First-principles data

At the MACE-MPA-0 (machine-learned potential) level, trigonal ordered CaAuAs0.5Sb0.5 (P3m1, No. 156) (+2% (0001) biaxial strain) shows a volume of 24 Å³/atom.
According to r2SCAN, tetragonal BeMnTe2 (beryllium manganese telluride) (I-42d, No. 122) (remark: not the ground state) has a volume of 27 Å³/atom.
According to SevenNet-l3i5 (machine-learned potential), orthorhombic HfZr2N (hafnium zirconium nitride) (Cmmm, No. 65) has a volume of 18 Å³/atom.
At the r2SCAN+D4 level, triclinic C18H4Cl4As4S4 (P-1, No. 2) (under uniaxial strain of +1.5% in the [001] direction) shows a volume of 16 Å³/atom.
At the PBEsol level, hexagonal BeSe (beryllium selenide) (P63/mmc, No. 194) shows a volume of 15 Å³/atom.
At the PBEsol level, tetragonal Ta5Ga3 intermetallic (I4/mcm, No. 140) shows a volume of 16 Å³/atom.
According to PBEsol, orthorhombic Fr8ZrSnTe8 (francium zirconium tin telluride) (Amm2, No. 38) has a volume of 51 Å³/atom.
At the r2SCAN level, Ru2RhNiAl4 (P4mm) shows a volume of 13 Å³/atom.
According to BEEF-vdW, tetragonal IrPt4Ni3 intermetallic (I4/mmm, No. 139) has a volume of 14 Å³/atom.
At the vdW-DF-cx level, orthorhombic Sr3NbN3 (strontium niobium nitride) (Cmcm, No. 63) shows a volume of 20 Å³/atom.
At the r2SCAN level, monoclinic ordered CuGa0.5Al0.5Se2 (C2, No. 5) shows a volume of 22 Å³/atom.
At the r2SCAN level, rhombohedral Cs3K2AgSb2 (cesium potassium silver antimonide) (R-3m, No. 166) (-3.6% (10-10) biaxial strain) shows a volume of 40 Å³/atom.
According to HSE06, orthorhombic YNi2C2 (yttrium nickel carbide) (Fddd, No. 70) has a volume of 11 Å³/atom.
At the WC level, hexagonal Hf2VB6 (hafnium vanadium boride) (P6/mmm, No. 191) shows a volume of 9 Å³/atom.
According to PBEsol, tetragonal TaNi5 intermetallic (P4/mmm, No. 123) has a volume of 12 Å³/atom.
According to rigid-ion Morse (force field), BaCu2O2 (I41/amd) (-1% uniaxial strain along [100]) has a volume of 16 Å³/atom. When unstrained BaCu2O2 (I41/amd) is measured, the volume is 16.48 Å³/atom (diffraction).